Calculations on CuRh2Se4 (space group Fd-3m) (-1% biaxial strain in the (110) plane) with GGA-PBEsol (remark: doubtful: the average over energy may be far from the value at the Fermi level itself, and can even change the other way) yield a density of electronic states g(E) within roughly 0.4 eV on either side of the Fermi level of 0.433 states/eV per atom.
Calculations on AuInCr4Te8 (space group F-43m) with LDA yield a density of electronic states g(E) within roughly 0.4 eV on either side of the Fermi level of 0.326 states/eV per atom, a spin polarization P close to the Fermi level of 33.23 % and a largest local spin magnetic moment μ_spin of 2.942 μ_B.
With optB88-vdW, we obtain for HfN₃NbTi (space group P3̄m1) a density of electronic states g(E) within roughly 0.4 eV on either side of the Fermi level of 0.405 states/eV per atom.
With GGA-PBEsol, we obtain for CGeSi₂ (space group P3m1) (+0.75% uniaxial strain along [1-100]) a density of electronic states g(E) within roughly 0.4 eV on either side of the Fermi level of 0.227 states/eV per atom, an energy relative to the unstrained structure of 0.293 meV per atom and a uniaxial stress (tension positive) of 0.880 GPa.
With r²SCAN, we obtain for Ag6PbO5 (space group I4mm) (remark: doubtful: it relaxed to a cell whose proportions differ from the given one's by over 8%) a density of electronic states g(E) within roughly 0.4 eV on either side of the Fermi level of 0.166 states/eV per atom.
Calculations on Nb₃O₈W (space group Cmmm) (+2% biaxial strain in the (010) plane, other dimensions held) with GGA-PBEsol yield a density of electronic states g(E) within roughly 0.4 eV on either side of the Fermi level of 0.476 states/eV per atom, an energy relative to the unstrained structure of 17.54 meV per atom and an average in-plane stress (tensile positive) of 12.34 GPa.
Calculations on NiMnSb (space group I-4m2) with AM05 (remark: not the ground state) yield a density of electronic states g(E) within roughly 0.4 eV on either side of the Fermi level of 0.580 states/eV per atom and a largest local spin magnetic moment μ_spin of 3.724 μ_B. In experiments on NiMnSb (half-Heusler, F-43m), the ordered moment is 3.85 μB (for Mn, spin moment only, XMCD sum rules).
Calculations on ScSe (space group P3̄m1) (-1% biaxial strain in the (0001) plane) with LDA yield a density of electronic states g(E) within roughly 0.4 eV on either side of the Fermi level of 0.466 states/eV per atom.
With r²SCAN, we obtain for Mo₂N₃Nb (space group P6̄m2) a density of electronic states g(E) within roughly 0.4 eV on either side of the Fermi level of 0.422 states/eV per atom.
With GGA-PBEsol, we obtain for Co₅Ir₃Si₈ (space group Cm) a density of electronic states g(E) within roughly 0.4 eV on either side of the Fermi level of 0.445 states/eV per atom, a spin polarization P close to the Fermi level of -3.64 % and a largest local spin magnetic moment μ_spin of 0.468 μ_B.
Calculations on Mn₂Te₄Zn (space group Fd3̄m) (+1.6% biaxial strain in the (110) plane, other dimensions held) with GGA-PBE yield a density of electronic states g(E) within roughly 0.4 eV on either side of the Fermi level of 0.459 states/eV per atom, a spin polarization P close to the Fermi level of 52.93 %, a largest local spin magnetic moment μ_spin of 3.728 μ_B, an energy relative to the unstrained structure of 3.885 meV per atom and an average in-plane stress (tensile positive) of 1.616 GPa.
Calculations on MgMn₄O₈ (space group R3̄m) (no spin) with GGA-PBE (remark: doubtful) yield a density of electronic states g(E) within roughly 0.4 eV on either side of the Fermi level of 1.245 states/eV per atom.
Calculations on Mo₂ReS₈W (space group P6̄m2) with LDA yield a density of electronic states g(E) within roughly 0.4 eV on either side of the Fermi level of 0.252 states/eV per atom.
Calculations on FePt₃ (space group P4/mmm) (at 4.5 GPa) with RPBE yield a density of electronic states g(E) within roughly 0.4 eV on either side of the Fermi level of 0.862 states/eV per atom and a largest local spin magnetic moment μ_spin of 3.340 μ_B. In experiments on FePt3 (Pm-3m) at ambient pressure, the ordered moment is 3.3 μB (for Fe, neutron diffraction).
With GGA-PBE, we obtain for In3Al3N4P2 (space group P3m1) (at 3 GPa) a density of electronic states g(E) within roughly 0.4 eV on either side of the Fermi level of 0.091 states/eV per atom.
With r²SCAN, we obtain for H₃NaNbO (space group P1̄) a density of electronic states g(E) within roughly 0.4 eV on either side of the Fermi level of 0.135 states/eV per atom.
Calculations on Mo₂NiPt₄Si₅ (space group Pm) (+2% uniaxial strain along [001]) with GGA-PBEsol yield a density of electronic states g(E) within roughly 0.4 eV on either side of the Fermi level of 0.453 states/eV per atom, an energy relative to the unstrained structure of 3.113 meV per atom and a uniaxial stress (tension positive) of 3.649 GPa.
Calculations on C₃N₅Nb₈ (space group Amm2) (+0.75% uniaxial strain along [010]) with AM05 yield a density of electronic states g(E) within roughly 0.4 eV on either side of the Fermi level of 0.427 states/eV per atom.
With GGA-PBEsol, we obtain for Ge₆HfSi₅ (space group P4̄m2) a density of electronic states g(E) within roughly 0.4 eV on either side of the Fermi level of 0.233 states/eV per atom.
With GGA-PBE, we obtain for B₄Co₄Gd (space group P4₂/nmc) (-1.2% uniaxial strain along [110]) a density of electronic states g(E) within roughly 0.4 eV on either side of the Fermi level of 0.618 states/eV per atom, a spin polarization P close to the Fermi level of -0.74 %, a largest local spin magnetic moment μ_spin of 6.763 μ_B, an energy relative to the unstrained structure of 1.603 meV per atom and a uniaxial stress (tension positive) of -4.440 GPa.
With PBE+D3(BJ), we obtain for CuO₃Zn₂ (space group P6₃mc) (remark: doubtful) a density of electronic states g(E) within roughly 0.4 eV on either side of the Fermi level of 0.490 states/eV per atom.
Calculations on YAl2P (space group P6222) (on the lattice of LaAl2P) with GGA-PBE yield a density of electronic states g(E) within roughly 0.4 eV on either side of the Fermi level of 0.584 states/eV per atom.
Calculations on Hf₂S₂SeTe (space group Pm) with vdW-DF yield a density of electronic states g(E) within roughly 0.4 eV on either side of the Fermi level of 0.299 states/eV per atom.
Calculations on MoS₈WZr₂ (space group P3m1) (at 1 GPa) with PBE+D3(BJ) (remark: doubtful) yield a density of electronic states g(E) within roughly 0.4 eV on either side of the Fermi level of 0.160 states/eV per atom.
Calculations on Ir₃La (space group R3̄m) (-0.8% biaxial strain in the (0001) plane) with GGA-PBEsol (remark: doubtful: the average over energy may be far from the value at the Fermi level itself, and can even change the other way) yield a density of electronic states g(E) within roughly 0.4 eV on either side of the Fermi level of 0.865 states/eV per atom.
With r²SCAN, we obtain for InSb₆Sc₃Y₂ (space group Cm) a density of electronic states g(E) within roughly 0.4 eV on either side of the Fermi level of 0.312 states/eV per atom.
With r²SCAN+D3(BJ), we obtain for AlBN2 (space group P3m1) a density of electronic states g(E) within roughly 0.4 eV on either side of the Fermi level of 0.221 states/eV per atom.
Calculations on Au₉InSn₂ (space group P2) with GGA-PBE yield a density of electronic states g(E) within roughly 0.4 eV on either side of the Fermi level of 0.293 states/eV per atom.
Calculations on CoNi₄Si₄Zr₃ (space group Pm) (on the lattice of Ti3CoNi4Si4) with r²SCAN yield a density of electronic states g(E) within roughly 0.4 eV on either side of the Fermi level of 0.559 states/eV per atom.
Calculations on Ge₂Mn₆ScSn₄ (space group P6/mmm) with SCAN yield a density of electronic states g(E) within roughly 0.4 eV on either side of the Fermi level of 0.516 states/eV per atom, a spin polarization P close to the Fermi level of -20.91 % and a largest local spin magnetic moment μ_spin of 2.562 μ_B.
With LDA, we obtain for HfNb5N6 (space group P-6m2) (-1.2% uniaxial strain along [11-20]) a density of electronic states g(E) within roughly 0.4 eV on either side of the Fermi level of 0.237 states/eV per atom.
Calculations on Se₄V₃ (space group C2/m) (no spin) with GGA-PBEsol yield a density of electronic states g(E) within roughly 0.4 eV on either side of the Fermi level of 0.838 states/eV per atom and a relative energy vs. FM start of 45.79 meV per V atom.